DD-r2SCANH with spin-orbit coupling predicts that RbH3Se2O6 [P212121] (r²SCAN-relaxed geometry) has a theoretical band gap of 7.6 eV. Experiment gives it an optical gap of 4.84 eV (single crystal, 293 K, optical absorption edge). evGW0 gives B1 calcium oxide (r²SCAN-relaxed geometry) a theoretical band gap of 6.8 eV. Measurements on CaO (Fm-3m) find a band gap of 6.9 eV (direct, optical). HSE06+D3 gives CdNa2Ge2Se6 [Cc] a theoretical band gap of 2.5 eV. r2SCAN, corrected for spin-orbit coupling gives AuCl3 (gold(III) chloride) [P21/c] a theoretical band gap of 1.5 eV. HSE06 predicts that antifluorite potassium selenide [Fm-3m] has a theoretical band gap of 3.0 eV. HSE06 with spin-orbit coupling predicts that Ca10Ge16B6O51 [Pba2] (r²SCAN-relaxed geometry) has a theoretical band gap of 5.0 eV. r2SCAN0 gives zircon-type ZrSiO4 (r²SCAN-relaxed geometry) a theoretical band gap of 7.6 eV. As measured, it has a band gap of 6.5 eV (body-centred tetragonal, approximate experimental value). HSE06, corrected for spin-orbit coupling gives Li2WO6Te [P21/c] a theoretical band gap of 4.8 eV. QSGW with the vertex gives chalcopyrite lithium gallium telluride (geometry optimized at the r²SCAN+rVV10 level) a theoretical band gap of 3.1 eV. As measured, it has a band gap of 2.31 eV (chalcopyrite). an optimally tuned hybrid with spin-orbit coupling gives V3BiPb3O12 [Cc] (r²SCAN-relaxed geometry) a theoretical band gap of 3.8 eV. HSE06 with spin-orbit coupling predicts that ZrLa2S5 [Pnma] (r²SCAN-relaxed geometry) has a theoretical band gap of 1.9 eV. PBE0 predicts that Bi3TeO9B [P63] has a theoretical band gap of 4.8 eV. PBE0 gives rock-salt thulium monotelluride [Fm-3m] (4f electrons not frozen in the core, structure relaxed with r2SCAN+U) a theoretical band gap of 1.2 eV. Measurements on it find a band gap of 0.35 eV. HSE06 gives CsCl-type thallium bromide a theoretical band gap of 2.7 eV. When TlBr (Pm-3m) is measured, the band gap is 2.68 eV (CsCl type). PBE0 gives Pb4V2O21Se6 [Fdd2] a theoretical band gap of 4.5 eV. r2SCANh predicts that beta-AgI [P63mc] has a theoretical band gap of 2.5 eV. As measured, it has a band gap of 2.8 eV.